r2SCAN+rVV10 predicts that SnCl₃ [R3̄c] has a volume of 27 Å³ per atom. DFT (r2SCAN) gives La₆BiS₇ [R3] a volume of 25 Å³ per atom. r2SCAN+U gives iron dioxide [C2/m] a volume of 11 Å³ per atom. Measurements on FeO2 (P1) find a volume of 14.21 Å³/atom (diffraction). DFT (r2SCAN) predicts that GePO₃N [P1] has a volume of 14 Å³ per atom. DFT (r2SCAN) predicts that KCoIr₂Te₈ [P1̄] has a volume of 29 Å³ per atom. PBE0 gives RaLuAcTiO₆ [F4̄3m] a volume of 14 Å³ per atom. DFT (r2SCAN) predicts that TaCoSi [F4̄3m] has a volume of 15 Å³ per atom. DFT (r2SCAN) gives Cs₂BeSnTe₄ [C2/c] a volume of 40 Å³ per atom. DFT (r2SCAN) predicts that Sn₄Sb₃ [R3̄m] has a volume of 30 Å³ per atom. DFT (r2SCAN) gives HfZrCu [I4mm] a volume of 19 Å³ per atom. DFT (r2SCAN) predicts that Na3C6S [Pmmn] has a volume of 13 Å³ per atom. r2SCAN+rVV10 gives BeGa₂GeP₄ [I4̄2m] a volume of 19 Å³ per atom.